Simulation summary

With PET-MAD-S 1.6 (machine-learned potential), we obtain for tetragonal Al3PBi2 (#123) an average volume per atom of 21.3 A^3/atom.
Calculations on tetragonal YNbO4 (I41/a) (-2% biaxial strain in the (001) plane) with DFT-PBEsol yield an average volume per atom of 11.8 A^3/atom. Experimentally, unstrained YNbO4 (C2/c) has a volume of 12.36 Å³/atom (diffraction).
With DFT-HSE06, we obtain for rock-salt CdTe (#225) (ε_[001] = -0.8%, uniaxial) an average volume per atom of 27.9 A^3/atom. When unstrained CdTe (F-43m) is measured, the volume is 34.01 Å³/atom (diffraction).
With DFT-r2SCAN, we obtain for Pb3CdSeTe3 (Cm) (+1% biaxial strain in the (001) plane) an average volume per atom of 32.6 A^3/atom.
Calculations on tetragonal TiNb2Si2 (#127) ((001) plane strained biaxially by -2.25%) with DFT-PBEsol yield an average volume per atom of 14.8 A^3/atom.
With DFT-r2SCAN, we obtain for tetragonal MnNi6Al (#123) an average volume per atom of 11.1 A^3/atom.
With DFT-r2SCAN, we obtain for tetragonal La5CSe4 (#79) an average volume per atom of 27.2 A^3/atom.
Calculations on LiAlO2 (P63/mmc) (at 4 GPa) with MS-B86bl yield an average volume per atom of 9.7 A^3/atom. When LiAlO2 (P41212) at ambient pressure is measured, the volume is 10.43 Å³/atom (345 K, diffraction).
With PET-OMat-S (machine-learned potential), we obtain for orthorhombic ordered LaP0.5As0.5 (#74) an average volume per atom of 28.7 A^3/atom.
With PET-OMat-S (machine-learned potential), we obtain for tetragonal Ag4ZrTe4 (#121) an average volume per atom of 31.0 A^3/atom.
Calculations on hexagonal TiSe2 (#186) with DFT (LDA) yield an average volume per atom of 20.2 A^3/atom. As measured, TiSe2 (P-3m1) has a volume of 21.80 Å³/atom (diffraction).
Calculations on tetragonal W5Mo (#123) with DFT-r2SCAN yield an average volume per atom of 15.9 A^3/atom.
With SevenNet-l3i5 (machine-learned potential), we obtain for MgO an average volume per atom of 9.6 A^3/atom. Experimentally, MgO (Fm-3m) has a volume of 9.34 Å³/atom (300 K, diffraction).
Calculations on trigonal Pd2In3 (#164) with DFT-PBEsol yield an average volume per atom of 19.6 A^3/atom.
With DFT-HSE06, we obtain for tetragonal ordered Ba0.5Ca0.5SnO3 (#123) an average volume per atom of 13.5 A^3/atom.
Calculations on NiAs-type VS (P63/mmc) (at 10 GPa) with DFT-r2SCAN yield an average volume per atom of 12.6 A^3/atom. In the lab, VS (P63/mmc) at ambient pressure shows a volume of 14.21 Å³/atom (diffraction).
Calculations on monoclinic Zr4HfTaMo2C8 (#12) ((001) plane strained biaxially by -1%) with PET-OMat-S (machine-learned potential) yield an average volume per atom of 11.8 A^3/atom.
Calculations on rhombohedral ordered Hf0.25Ti0.75S2 (#166) with r²SCAN+D3(BJ) yield an average volume per atom of 20.4 A^3/atom.
With rVV10, we obtain for triclinic C10H8Br2F2N2Pd (#2) an average volume per atom of 12.0 A^3/atom.
With GFN1-xTB (tight binding), we obtain for laitakarite (Bi4Se3) (R-3m) (remark: doubtful: it relaxed to a cell whose proportions differ from the given one's by over 8%) an average volume per atom of 27.4 A^3/atom. In experiments on it, the volume is 30.08 Å³/atom (diffraction).
With r²SCAN+D3(BJ), we obtain for orthorhombic C4H10NO5Re (#29) (at p = 2 GPa) an average volume per atom of 8.4 A^3/atom. Experimentally, C4H10NO5Re (Pca21) at ambient pressure has a volume of 9.40 Å³/atom (100 K, diffraction).
Calculations on hexagonal Hf3Zr3PtSb2 (#189) ((0001) plane strained biaxially by -1%) with DFT-r2SCAN yield an average volume per atom of 21.4 A^3/atom.
Calculations on orthorhombic Ru3Pt (#44) with vdW-DF3-opt1 yield an average volume per atom of 13.9 A^3/atom.
Calculations on cubic PuAl3 (#221) ((001) plane strained biaxially by +3%) with DFT-r2SCAN yield an average volume per atom of 19.6 A^3/atom.